Calculated properties

According to PBE+D3(BJ), W3MoSe6Te2 (P3m1) (-1.5% biaxial strain parallel to (0001)) has a hole mass (harmonic mean over directions) of 1.174 m_e, an energy relative to the unstrained cell of 6.598 meV/atom and a mean in-plane stress, positive in tension of -3.379 GPa. At the LDA level, PtGeSi (I-4m2) (remark: doubtful: it includes the strain energy of another functional's geometry) shows a formation energy of -0.04 eV per atom. According to GFN1-xTB (tight binding), HfSi4C5 (R3m) (remark: doubtful) has a hole mass (harmonic mean over directions) of 2.042 m_e. According to RPBE, La2CoTiO6 (P4/mmm) has a density of states within about 0.2 eV of the Fermi level of 0.152 states/eV per atom and a spin polarisation near the Fermi level of 11.00 %. At the SCAN level, HfWN2 (P-6m2) shows a density of states within about 0.2 eV of the Fermi level of 0.263 states/eV per atom and a mean Fermi velocity of 2.770 10⁵ m/s. At the GGA-PBE level, PbZrO2I2 (P4mm) shows a mean electron effective mass of 0.84 electron masses. At the PBE+D3(BJ) level, PbHgTe2 (R3m) (+3.6% biaxial strain parallel to (0001)) shows a hole mass (harmonic mean over directions) of 0.393 m_e, an energy relative to the unstrained cell of 14.24 meV/atom and a mean in-plane stress, positive in tension of 1.641 GPa. According to LDA, InGaSbAs (Cm) has a formation energy of -0.15 eV per atom. Experimentally, SnO2 (Pbcn) has a band gap of 3.74 eV (film, optical transmission). According to HSE06@PBE, scrutinyite-type SnO2 (-1% biaxial strain parallel to (010)) has a calculated band gap of 3.13 eV. At the revPBE level, LaLuAl2O6 (R32) shows a mean electron effective mass of 1.99 electron masses. According to PBE+D3(BJ), AuScO2 (P4mm) has a density of 8.304 g/cm³, a mean distance to the nearest neighbour of 2.146 Å, a lattice constant a of 3.916 Å, a lattice constant c of 3.572 Å and a mean distance from the Sc site to its 4 nearest neighbours of 2.037 Å. At the rev-vdW-DF2 level, Si5Ge4Sn (R3m) (-1.6% biaxial strain parallel to (0001)) shows a density of states within about 0.2 eV of the Fermi level of 0.098 states/eV per atom. According to MACE-MPA-0 (machine-learned potential), RuCo4Cu (C2/m) (-1.2% [100] uniaxial strain) has an energy relative to the unstrained cell of 1.564 meV/atom and a uniaxial stress, positive in tension of -3.548 GPa. At the r²SCAN level, V5B2Si T2 phase (+1.6% biaxial strain in (100), no Poisson relaxation) shows a density of states within about 0.4 eV of the Fermi level of 0.445 states/eV per atom, an energy relative to the unstrained cell of 9.970 meV/atom and a mean in-plane stress, positive in tension of 8.768 GPa. At the PET-OMAD-S (machine-learned potential) level, Sn3TeSe3S2 (R3) shows a bulk modulus of 25 GPa. According to GGA-PBEsol, a free-standing 2D crystal of HfZrS4 has an electron affinity of 5.29 eV. According to GGA-PBEsol, LuSbAs (C2) (-3% uniaxial strain along [010]) has a density of states within about 0.4 eV of the Fermi level of 0.250 states/eV per atom, an energy relative to the unstrained cell of 11.49 meV/atom and a uniaxial stress, positive in tension of -5.700 GPa. According to MACE-MPA-0+D3(BJ) (machine-learned potential), GaLuO3 (R3c) has a bulk modulus of 159 GPa. Experimentally, Si (phase not stated) has a smallest direct gap of 3.4 eV (4 K). According to PBE0@PBE, type-VIII clathrate Si has a calculated smallest direct gap of 2.650 eV. According to GGA-PBEsol, Ga6Sb5As (P3m1) has a formation energy of -0.13 eV per atom. At the SCAN level, InGaPAs (P3m1) (+0.75% [0001] uniaxial strain) shows a calculated smallest direct gap of 0.584 eV. At the GGA-PBE level, PbGe (F-43m) shows a density of states within about 0.2 eV of the Fermi level of 0.184 states/eV per atom, a mean Fermi velocity of 7.920 10⁵ m/s, a shear modulus (Hill average) of 17.07 GPa, a Young's modulus (Hill average) of 44.29 GPa, an elastic constant C11 of 52.81 GPa and an elastic constant C12 of 28.17 GPa. At the GGA-PBEsol level, InGaN2 (P3m1) (+1.5% [1-100] uniaxial strain) shows a mean transverse strain of -0.404 %. At the MEAM (force field) level, MnCoNi6 (Pmm2) (+2% [010] uniaxial strain, lateral dimensions fixed) shows an energy relative to the unstrained cell of 4.014 meV/atom and a uniaxial stress, positive in tension of 5.562 GPa.